L12 PtNi<sub>3</sub> | AM05 (remark: doubtful) | mean carrier speed at the Fermi energy 2.342 10⁵ m/s
Sn<sub>2</sub>CGe (P-6m2) | DFT-r2SCAN (remark: doubtful) | mean carrier speed at the Fermi energy 5.053 10⁵ m/s
Al<sub>2</sub>AgNi (R3m) | DFT-r2SCAN | mean carrier speed at the Fermi energy 5.963 10⁵ m/s
CdGePSb (R3m), on the lattice of CdGePAs | DFT-r2SCAN | mean carrier speed at the Fermi energy 4.116 10⁵ m/s
B2 AuMg (Pm-3m) | SCAN (remark: doubtful) | mean carrier speed at the Fermi energy 14.16 10⁵ m/s
θ-Ga<sub>2</sub>Cu (P4/mmm), +4.5% biaxial strain in the (001) plane | DFT-PBEsol (remark: doubtful) | mean carrier speed at the Fermi energy 10.48 10⁵ m/s | elastic strain energy 24.93 meV atom⁻¹
AuTlSeTe (P3m1), at 2 GPa | WC | mean carrier speed at the Fermi energy 2.964 10⁵ m/s
PbTiCSn (Pmm2), at 2 GPa | DFT (LDA) (remark: doubtful) | mean carrier speed at the Fermi energy 4.061 10⁵ m/s
AlFeCo<sub>2</sub> (Fm-3m), on the lattice of Co2FeSi | PW91 | mean carrier speed at the Fermi energy 6.258 10⁵ m/s | maximum atom-resolved spin moment 2.721 Bohr magnetons; vs experimental value: CoFe0.5Al0.5 (Pm-3m): ordered moment 2.68 μB (film, 10 nm, for Fe, 300 K, XMCD sum rules)
RhCo<sub>3</sub> (R-3m) | DFT-PBE | mean carrier speed at the Fermi energy 2.977 10⁵ m/s | spin polarization ratio near the Fermi energy -53.40 % | maximum atom-resolved spin moment 1.799 Bohr magnetons | orientationally averaged unscreened plasma frequency 6.467 eV | ω<sub>p</sub> (basal plane) 6.718 eV | unscreened plasma frequency along c 5.931 eV
AuBNBr (P3m1) | vdW-DF-cx | mean carrier speed at the Fermi energy 2.004 10⁵ m/s
B2 FeCo (Pm-3m), at 7.5 GPa | DFT-r2SCAN (remark: doubtful) | mean carrier speed at the Fermi energy 5.768 10⁵ m/s
NiPtCoFe (Pmmm), +1.5% uniaxial strain along [010], other dimensions held | DFT-PBEsol (remark: doubtful) | mean carrier speed at the Fermi energy 3.654 10⁵ m/s
Pt<sub>2</sub>Al (I4/mmm) | AM05 (remark: doubtful) | mean carrier speed at the Fermi energy 8.229 10⁵ m/s
MoTeSe (P3m1) | rev-vdW-DF2 | mean carrier speed at the Fermi energy 2.885 10⁵ m/s
L12 InAg<sub>3</sub> | WC (remark: doubtful) | mean carrier speed at the Fermi energy 12.49 10⁵ m/s